Formula	Symmetry	Case	Method	Remark	Result	expt.
Cd4ZnTe5	Imm2	-	DFT-PBE	-	orientationally averaged effective hole mass (harmonic average) 0.143 m₀	-
Sc2MnSe4	Fd-3m	-4.5% uniaxial strain along [001]	DFT-PBEsol	-	largest local magnetic moment (spin contribution) 4.044 μ_B; strain energy 5.041 meV atom⁻¹; uniaxial tensile stress (negative in compression) -1.339 GPa	unstrained Sc2MnSe4 (Fd-3m): ordered moment 3.57 μB (for Mn, 1.25 K, neutron powder diffraction)
ZnIn2SiO6	R-3	+3% biaxial strain in the (0001) plane, other dimensions held	DFT-PBE	-	strain energy 23.05 meV atom⁻¹; average in-plane stress (tensile positive) 11.01 GPa	-
MgTc4O8	R-3m	-	DFT-PBEsol	-	mean atomic volume 10.9 Å³ per atom	-
AsSiTa	P4/nmm, #129	-	DFT-PBE	without LO-TO splitting	highest Γ-point phonon frequency 408 cm⁻¹	AsSiTa (P4/nmm): highest zone-centre phonon 420 cm⁻¹ (nanostructure, Raman)
MgHgZn2S4	P3m1	P3m1 order with 30% unlike pairs	DFT-r2SCAN	-	computed band gap E$_{g}$ 1.35 eV	-
ordered In$_{0.25}$Ga$_{0.25}$Al$_{0.5}$Sb	P1, #1	P1 ordered phase, 58% dissimilar pairs	DFT (LDA)	doubtful: it includes the strain energy of another functional's geometry	total energy with respect to the Cm configuration with 46% unlike-atom pairs -0.152 meV atom⁻¹	-
BiCs$_{3}$	Fm-3m, #225	-	DFT-PBEsol	-	mean atomic volume 48.5 Å³ per atom	-
B1 ClLi	-	-	DFT-PBE	-	B$_{0}$ 33 GPa	bulk modulus 29.8 GPa (rocksalt, 293 K)
Ge$_{3}$LaPd$_{2}$	P6/mmm, #191	-	PET-OMat-S (machine-learned potential)	-	B$_{0}$ 95 GPa	-
NaMgGa2Ge2	P3m1	-	DFT-PBEsol	-	ρ 4.756 g/cm^3; ⟨d$_{NN}$⟩ 2.733 Å; unit cell dimension a 4.449 Å; unit cell dimension c 6.761 Å; average of the 14 shortest interatomic distances from the Na site 3.147 Å	-
CrO$_{7}$Si$_{2}$Sr	Cmcm, #63	-	DFT-r2SCAN	-	computed E$_{g}$ sampled on the k-grid (possibly larger than the full-zone gap, set to 0 when less than 0.1 eV) 0.46 eV	-
delta-WN	P-6m2	+3% biaxial strain in the (0001) plane	DFT-PBEsol	-	lattice strain Δd/d$_{0}$ of the (0001) planes -2.120 %	-
B$_{5}$P$_{6}$Sc	P-62m, #189	-	GFN1-xTB (tight binding)	-	mean atomic volume 15.4 Å³ per atom	-
CoCu	P4/nmm, #129	-	optB88-vdW	doubtful: it includes the strain energy of another functional's geometry	formation energy from the elements 0.09 eV per atom	-
In4PAs3	Amm2	-	GFN1-xTB (tight binding)	-	mean atomic volume 27.7 Å³ per atom	-
Al$_{2}$InN$_{4}$Y	Cm, #8	-	vdW-DF2	-	formation energy from the elements -1.22 eV per atom	-
Mo$_{2}$N	R-3m, #166	+0.75% [0001] uniaxial strain	DFT-PBEsol	-	mean atomic volume 11.7 Å³ per atom	unstrained Mo2N (I41/amd): volume 11.76 Å³/atom (diffraction)
FeNi	Pm-3m, #221	-	DFT-PBEsol	-	density of electronic states g(E) within roughly 0.2 eV on either side of the Fermi level 1.570 states/eV per atom; spin polarisation in the vicinity of the Fermi level -81.62 %; largest local magnetic moment (spin contribution) 2.742 μ_B; ΔE relative to the CuPt-type structure 90.95 meV atom⁻¹	Fe0.5Ni0.5 (alloy, Fm-3m): ordered moment 2.6 μB (for Fe, neutron diffraction and magnetometry)
CrHfN$_{2}$	P4/mmm, #123	-	DFT-PBEsol	-	magnetic moment 0.70 μB per atom	-
Al$_{2}$BN$_{4}$Sc	P3m1, #156	-	DFT-PBE	-	ρ 3.278 g/cm^3; ⟨d$_{NN}$⟩ 1.800 Å; unit cell dimension a 3.104 Å; unit cell dimension c 10.06 Å; average of the 4 shortest interatomic distances from the Sc site 2.024 Å	-
ordered Hf$_{0.5}$Zr$_{0.5}$O$_{2}$	P-4m2, #115	(001) plane strained biaxially by -2%	DFT-PBE	-	strain energy 15.88 meV atom⁻¹; average in-plane stress (tensile positive) -11.56 GPa	-
Ca$_{2}$CoMnO$_{6}$	P4/mmm, #123	-	DFT-PBEsol	-	density of electronic states g(E) within roughly 0.2 eV on either side of the Fermi level 0.589 states/eV per atom; spin polarisation in the vicinity of the Fermi level 5.70 %; largest local magnetic moment (spin contribution) 2.378 μ_B	-
HfO$_{4}$Si	I4$_{1}$md, #109	-	HSE06@PBE	-	computed band gap E$_{g}$ 5.09 eV	HfO4Si (amorphous): band gap 6.0 eV
C$_{2}$SiZr	P6$_{3}$mc, #186	-	LDA (VWN)	-	conduction-band effective mass 0.48 m₀	-
C$_{2}$HfSi	P6$_{3}$mc, #186	-	PET-OMat-S+D3(BJ) (machine-learned potential)	without LO-TO splitting	highest Γ-point phonon frequency 844 cm⁻¹	-
GeN$_{2}$Zn	R-3m, #166	-	MACE-MPA-0 (machine-learned potential)	-	formation energy from the elements 0.20 eV per atom	-
O$_{5}$SiW	I4mm, #107	-	CHGNet 0.3.0 (machine-learned potential)	-	mean atomic volume 15.1 Å³ per atom	-
IrO$_{4}$Ru	Cmmm, #65	(010) plane strained biaxially by -1.6%	MACE-MPA-0 (machine-learned potential)	-	strain energy 9.357 meV atom⁻¹; average in-plane stress (tensile positive) -8.662 GPa	-
ordered GaP$_{0.25}$As$_{0.25}$Sb$_{0.5}$	Cm, #8	(001) plane strained biaxially by -1.6%	DFT-PBEsol	-	largest As–ligand distance in the first coordination shell 2.457 Å; lattice strain Δd/d$_{0}$ of the (001) planes 1.204 %	-
Al$_{2}$Ga$_{2}$GeO$_{8}$	C2/m, #12	-	MACE-MPA-0+D3(BJ) (machine-learned potential)	-	isotropic shear modulus μ (Hill approximation) 81.21 GPa; Hill Young's modulus E$_{H}$ 209.7 GPa; ν$_{VRH}$ 0.291; longitudinal sound speed in the polycrystalline material 7.646 km s⁻¹; S-wave velocity of the polycrystalline material 4.151 km s⁻¹; Debye temperature from elastic constants 626.2 K	-
ordered Hg$_{0.75}$Zn$_{0.25}$Se$_{0.25}$Te$_{0.75}$	R3m, #160	-	Stillinger-Weber (force field)	without LO-TO splitting	highest Γ-point phonon frequency 283 cm⁻¹	-